Simulation summary

With rVV10, we obtain for Li2SiO3 (space group Cmc21) an a of 9.395 Å, a length of lattice vector b of 5.393 Å and a unit-cell edge length c of 4.723 Å. Experiment gives it a = 9.36, b = 5.395, c = 4.675 Å (diffraction, on the paper's own axes). Calculations on V6O13 (space group C2/m) with LDA yield a V spin moment of 0.18 μ_B and an O spin moment of 0.01 μ_B. Calculations on thenardite-type Ag2SO4 with optB88-vdW yield a volume per atom of 14 Å3/atom. Experiment gives Ag2SO4 (Fddd) a volume of 13.40 Å³/atom (diffraction). Calculations on K3Mo10O30 (space group C2/m) with BLYP yield a ΔE_f of -2.2 eV/atom. With SCAN, we obtain for SrMgF4 (space group P21) a theoretical E_g of 7.6 eV. Calculations on alpha-Cr with r2SCAN0 (remark: in its own antiferromagnetic order) yield a net magnetization of 0.0 μB per atom. Calculations on Ca5(BO3)3F (space group Cm) with rVV10 yield an a of 8.163 Å, a length of lattice vector b of 16.145 Å, a unit-cell edge length c of 3.542 Å and an angle β between lattice vectors a and c of 100.65 °. As measured, it has a = 8.129, b = 16.051, c = 3.539 Å (diffraction structure determination, on the paper's own axes). Calculations on K3Nb2AsSe11 (space group Cc) with HSEsol yield a theoretical min. direct gap of 2.00 eV. With B3LYP, we obtain for LaVI5O16 (space group P21/c) a theoretical min. direct gap of 3.99 eV. Calculations on ErFeO3 (space group Pnma) with HSEsol yield a ΔE_f of -2.9 eV/atom. Measurements on it find a formation enthalpy of -1400 kJ/mol (298.15 K, solid-state electrochemical cells and DSC). Calculations on spessartine garnet Mn3Al2Si3O12 with revPBE yield a Mn spin moment of 4.28 μ_B. With BLYP, we obtain for spinel ZnMn2O4 (remark: the highest polar mode's) a zone-center transverse-optic mode frequency ω_TO of 558 1/cm.